{"formula": "rhombohedral Zn5S2Se2Te (11-20)", "sg": "R3m, no. 160", "case": "4.0 Å slab", "xc": "DFT (PBEsol)", "electron affinity [eV]": 3.11}
{"formula": "AlTaO4", "sg": "I41md", "case": "(110) surface, 6.9 Å film", "xc": "DFT (PBE)", "electron affinity [eV]": 4.58}
{"formula": "rhombohedral BiSbSe2Te", "sg": "R3m, no. 160", "case": "sheet, 1L", "xc": "r²SCAN+D3(BJ)", "electron affinity [eV]": 4.62}
{"formula": "monoclinic SnGeTe2 (010)", "sg": "Cm, no. 8", "case": "10.7 Å slab", "xc": "DFT (r2SCAN)", "electron affinity [eV]": 4.10}
{"formula": "monoclinic Bi3SbTe6", "sg": "Cm, no. 8", "case": "sheet, 1L", "xc": "PBE+D3(BJ)", "electron affinity [eV]": 4.30}
{"formula": "wurtzite CdSe", "sg": "P63mc", "case": "(10-10) surface, 11.4 Å film", "xc": "DFT (PBE)", "electron affinity [eV]": 4.57, "measured": "CdSe (wurtzite, P63mc): electron affinity = 4.95 eV (300 K)"}
{"formula": "orthorhombic RbO (100)", "sg": "Immm, no. 71", "case": "10.4 Å slab", "xc": "DFT (PBE)", "electron affinity [eV]": 1.10}
{"formula": "rock-salt SrO (110)", "sg": "Fm-3m, no. 225", "case": "7.2 Å slab", "xc": "HSE06@PBE", "electron affinity [eV]": 1.16, "measured": "SrO (Fm-3m): electron affinity = 1 eV"}
{"formula": "orthorhombic In5N2P3 (100)", "sg": "Imm2, no. 44", "case": "3.9 Å slab", "xc": "DFT (PBE)", "electron affinity [eV]": 3.89}
{"formula": "beta-Ga2O3 (100)", "case": "11.8 Å slab", "xc": "DFT (LDA)", "electron affinity [eV]": 4.93, "measured": "electron affinity = 4 eV (single crystal, (100) face, photoemission spectroscopy)"}
{"formula": "zircon-type ZrSiO4 (110)", "case": "9.3 Å slab", "xc": "DFT (LDA)", "electron affinity [eV]": 3.72}
{"formula": "La2ScAlO6", "sg": "R-3", "case": "(11-20) surface, 5.6 Å film", "xc": "DFT (PBE)", "electron affinity [eV]": 1.72}
{"formula": "CuPt-ordered InGaSb2 (11-20)", "case": "4.5 Å slab", "xc": "PBE+D3", "electron affinity [eV]": 3.86}
{"formula": "rhombohedral MgZnSSe (11-20)", "sg": "R3m, no. 160", "case": "10.0 Å slab", "xc": "DFT (r2SCAN)", "electron affinity [eV]": 3.27}
{"formula": "HfWO4", "sg": "P21", "case": "(100) surface, 9.9 Å film", "xc": "DFT (PBE)", "electron affinity [eV]": 4.27}
{"formula": "orthorhombic SiSn (010)", "sg": "Imm2, no. 44", "case": "slab thickness 8.4 Å, H-passivated", "xc": "PBE+D3", "electron affinity [eV]": 3.74}
{"formula": "GeTe", "case": "sheet", "xc": "DFT (PBE)", "electron affinity [eV]": 3.37}
{"formula": "Ge2SSe", "case": "sheet", "xc": "DFT (r2SCAN)", "electron affinity [eV]": 3.21}
{"formula": "monoclinic MoCrO5S", "sg": "Pm, no. 6", "case": "sheet, 1L", "xc": "DFT (PBE)", "remark": "doubtful", "electron affinity [eV]": 6.51}
{"formula": "2H-WS2", "sg": "P63/mmc", "case": "sheet, 4 layers", "xc": "HSE06@PBE", "electron affinity [eV]": 3.72, "measured": "WS2 (R3m): electron affinity = 3.62 eV (film, 1 layer, inverse photoemission with UPS)"}
{"formula": "rhombohedral GeSb2SeTe3", "sg": "R3m, no. 160", "case": "sheet, 1L", "xc": "DFT (LDA)", "remark": "doubtful", "electron affinity [eV]": 5.19}
{"formula": "tetragonal Mg3ZnO4 (110)", "sg": "P4/mmm, no. 123", "case": "8.5 Å slab", "xc": "PBE+D3(BJ)", "electron affinity [eV]": 2.26}
{"formula": "HfSiC2", "sg": "R3m", "case": "(11-20) surface, 9.8 Å film", "xc": "DFT (r2SCAN)", "electron affinity [eV]": 2.78}
{"formula": "Cs3HBr2", "sg": "P-6m2", "case": "(11-20) surface, 9.8 Å film", "xc": "PBE+D3", "electron affinity [eV]": 0.53}
{"formula": "Cd2HgS2Te", "sg": "P3m1", "case": "(11-20) surface, 4.3 Å film", "xc": "PW91", "electron affinity [eV]": 3.80}
{"formula": "orthorhombic InGaAlP3 (010)", "sg": "Imm2, no. 44", "case": "5.9 Å slab", "xc": "HSE06@PBE", "electron affinity [eV]": 4.73}
{"formula": "ilmenite-type MgSnO3 (11-20)", "sg": "R-3, no. 148", "case": "10.5 Å slab", "xc": "r²SCAN+D3(BJ)", "electron affinity [eV]": 5.11}
{"formula": "GaAl4P5", "sg": "I-4", "case": "(100) surface, 4.4 Å film", "xc": "PBEsol+D3(BJ)", "electron affinity [eV]": 5.05}
{"formula": "orthorhombic W2S3Se", "sg": "Pmn21, no. 31", "case": "sheet, 2 layers thick", "xc": "PBE+D3(BJ)", "remark": "doubtful", "electron affinity [eV]": 4.33}
{"formula": "Cd2Hg2ZnTe5", "sg": "R3m", "case": "(11-20) surface, 6.9 Å film", "xc": "DFT (LDA)", "electron affinity [eV]": 4.17}
{"formula": "ZrO2", "sg": "Pca21", "case": "(100) surface, 10.6 Å film", "xc": "DFT (PBEsol)", "electron affinity [eV]": 3.41, "measured": "ZrO2 (phase not stated): electron affinity = 2.4 eV"}
{"formula": "rhombohedral GaAlSb2 (11-20)", "sg": "R3m, no. 160", "case": "4.3 Å slab", "xc": "DFT (PBEsol)", "electron affinity [eV]": 3.83}